Computed values

antifluorite Mg2Sn | r²SCAN+D3(BJ) | G_Hill 36.26 GPa | modulus of elasticity (Hill average) 87.06 GPa | second-order elastic constant C11 90.20 GPa | second-order elastic constant C12 27.61 GPa | second-order elastic constant C44 40.00 GPa [measured: shear modulus = 34.2 GPa (single crystal, isotropic average of measured single-crystal elastic constants), C11 = 82.4 GPa, C12 = 20.8 GPa (sound velocities), C44 = 36.6 GPa (300 K)]
hexagonal InN, under biaxial strain of +3% in the (0001) plane | HSE06 (remark: doubtful: the step to a band edge, which was taken from another method's bands, may not hold here) | theoretical E_gap 0.33 eV [measured: unstrained InN (wurtzite, P63mc): band gap = 0.7 eV (298 K, approximate)]
Hg4S3Te in I-42m, tetragonal, under biaxial strain of +2.4% in the (001) plane | PBE | total energy per atom referenced to zero strain 3.721 meV/atom | avg. in-plane stress (+ = tension) 0.820 GPa
MoWN2 in P-3m1, trigonal, uniaxially strained by -1.2% along [0001] | LDA | mean density of states in a window of roughly ±0.2 eV centred on EF 0.442 states/eV per atom | ⟨vF⟩ 7.253 10⁵ m/s
Ta3Nb3C2N4 in Cm, monoclinic, under biaxial strain of +2% in the (001) plane | PET-OMat-S (machine-learned potential) | mean atomic volume 11.2 Å³ per atom
WMo2 in I4/mmm | PW91 | mean density of states in a window of roughly ±0.2 eV centred on EF 0.565 states/eV per atom | ⟨vF⟩ 7.169 10⁵ m/s
half-Heusler TiNiSi | PBE | formation energy from the elements -0.77 eV per atom
Cu4SnSiO8 in C2/m, monoclinic | SevenNet-0 (machine-learned potential) | G_Hill 34.79 GPa | modulus of elasticity (Hill average) 96.11 GPa | Poisson's ratio νH in the Hill approximation 0.381 | longitudinal acoustic velocity (polycrystalline average) 5.611 km/s | transverse elastic wave velocity in the polycrystal 2.458 km/s | θD from elastic constants 372.7 K